Computed values

| Crystal | Symmetry | Case | Method | Remark | Result | lab value |
|---|---|---|---|---|---|---|
| CaPtAl4 | P21/m | In substituting for Al (4-fold site), 1 in 16 | hybrid DFT (HSE06) | - | average DOS within approximately ±0.4 eV of the Fermi level 0.271 states/eV per atom | - |
| Hf6PtSn intermetallic | Pm-3 | neutral Hf on the Pt site, 32-atom cell | hybrid DFT (HSE06) | - | average DOS within approximately ±0.4 eV of the Fermi level 0.818 states/eV per atom | - |
| TiPt9Cu2 | P4/mmm | neutral Pt vacancy (site 4 of 4), 48-atom cell | DFT (r2SCAN) | - | average DOS within approximately ±0.4 eV of the Fermi level 0.818 states/eV per atom | - |
| MgTb intermetallic | Pm-3m | - | hybrid DFT (HSE06) | doubtful: the cells may be in different spin or electronic states, so their differences needn't come from the stated change | average DOS within approximately ±0.4 eV of the Fermi level 1.782 states/eV per atom; spin polarization near E_F -67.54 %; largest atomic spin magnetic moment 6.534 μ_B | ordered moment = 7.34 μB (for Tb, 4.2 K, neutron diffraction) |
| SnSi7C2 | Cm | neutral Si vacancy (site 7 of 7), 30-atom cell | DFT (r2SCAN) | - | average DOS within approximately ±0.4 eV of the Fermi level 0.096 states/eV per atom | - |
| Zr2V2Cu3AgGa8 | Fmm2 | - | r2SCAN+D3(BJ)-ATM | doubtful: the cells may be in different spin or electronic states, so their differences needn't come from the stated change | average DOS within approximately ±0.4 eV of the Fermi level 0.544 states/eV per atom | - |
| Y3AuAl3Ge2 | P31m | Hf substituting for Y, 1 in 9 | optB88-vdW | - | average DOS within approximately ±0.4 eV of the Fermi level 0.466 states/eV per atom | - |
| YAlGe | I4/mmm | Cd substituting for Al, 1 in 10 | optB88-vdW | - | average DOS within approximately ±0.4 eV of the Fermi level 0.408 states/eV per atom | - |
| Y6P2As3Sb | C2/m | - | DFT (r2SCAN) | - | average DOS within approximately ±0.4 eV of the Fermi level 0.096 states/eV per atom; modulus of rigidity (Hill average) 54.63 GPa; modulus of elasticity (Hill average) 133.4 GPa; Hill-averaged Poisson ratio 0.221; longitudinal acoustic velocity (polycrystalline average) 5.405 km s⁻¹; transverse wave speed c_T in a polycrystalline solid 3.234 km s⁻¹ | - |
| In3AlAsSb3 | P3m1 | substitutional Cd impurity at the Al site, 1 in 4 | DFT (r2SCAN) | - | average DOS within approximately ±0.4 eV of the Fermi level 0.169 states/eV per atom | - |
| magnesium chromium nickel oxide Mg6CrNiO8 | P4/mmm | neutral O vacancy (next to 2 Cr and 4 Mg), 32-atom cell | hybrid DFT (HSE06) | - | average DOS within approximately ±0.4 eV of the Fermi level 0.051 states/eV per atom; spin polarization near E_F -21.17 %; net spin magnetisation per cell 10.86 μ_B; largest atomic spin magnetic moment 3.205 μ_B | - |
| rock salt manganese mononitride | Fm-3m | - | HSEsol | not the ground state | average DOS within approximately ±0.4 eV of the Fermi level 0.257 states/eV per atom; spin polarization near E_F 71.78 %; largest atomic spin magnetic moment 3.753 μ_B | MnN (theta-MnN, tetragonally distorted NaCl type, I4/mmm): ordered moment = 3.3 μB (for Mn, 300 K, neutron powder diffraction) |
| Sr2ZnGa4Ge3 | P-4m2 | neutral Ge-on-Ga antisite (site 1 of 3), 40-atom cell | HSEsol | - | average DOS within approximately ±0.4 eV of the Fermi level 0.234 states/eV per atom | - |
| tetragonal nickel chromite | - | substitutional In impurity at the Ni site, 1 in 4 | BEEF-vdW | - | average DOS within approximately ±0.4 eV of the Fermi level 0.546 states/eV per atom; spin polarization near E_F -9.84 %; net spin magnetisation per cell 27.39 μ_B; largest atomic spin magnetic moment 2.816 μ_B | - |
| tantalum molybdenum chromium carbide Ta2Mo3CrC6 | P3m1 | neutral C interstitial, 48-atom cell | r2SCAN+SOC | - | average DOS within approximately ±0.4 eV of the Fermi level 0.336 states/eV per atom | - |
| Pd4Cu3In2 | C2/m | neutral Cu-on-Pd antisite (next to 6 Cu, 3 In and 3 Pd), 36-atom cell | hybrid DFT (HSE06) | - | average DOS within approximately ±0.4 eV of the Fermi level 0.256 states/eV per atom | - |
| Fe11BrO16 | Pmm2 | - | DFT-PBEsol | doubtful: the cell isn't fully relaxed | average DOS within approximately ±0.4 eV of the Fermi level 0.793 states/eV per atom; spin polarization near E_F -72.81 %; largest atomic spin magnetic moment 3.631 μ_B | - |
| Y2Ge2Bi | P4/mbm | substitutional Sb impurity at the Bi site, 1 in 6 | HSE12s | - | average DOS within approximately ±0.4 eV of the Fermi level 0.449 states/eV per atom | - |
| Ca5Al4 intermetallic | C2/m | neutral Al vacancy (next to 1 Al), 36-atom cell | r2SCAN+rVV10 | - | average DOS within approximately ±0.4 eV of the Fermi level 0.647 states/eV per atom | - |
| VSe2 (vanadium diselenide) | P-6m2 | substitutional S impurity at the Se site (site 1 of 4), 1 in 24 | DFT (LDA) | - | average DOS within approximately ±0.4 eV of the Fermi level 0.524 states/eV per atom; spin polarization near E_F -25.70 %; net spin magnetisation per cell 9.788 μ_B; largest atomic spin magnetic moment 1.036 μ_B | - |
| yttrium nickel germanide YNiGe | Pnma | substitutional Ta impurity at the Y site, 1 in 8 | HSE12 | - | average DOS within approximately ±0.4 eV of the Fermi level 0.313 states/eV per atom | - |
| ScZrPSe | R3m | neutral Se interstitial, 52-atom cell | hybrid DFT (HSE06) | - | average DOS within approximately ±0.4 eV of the Fermi level 0.280 states/eV per atom | - |
| Ti2Cu2Al11Ga intermetallic | P1 | far pair | hybrid DFT (HSE06) | - | average DOS within approximately ±0.4 eV of the Fermi level 0.244 states/eV per atom | - |
| tantalum ruthenium carbide Ta17RuC9 | R3m | - | SCAN+rVV10 | - | average DOS within approximately ±0.4 eV of the Fermi level 0.325 states/eV per atom | - |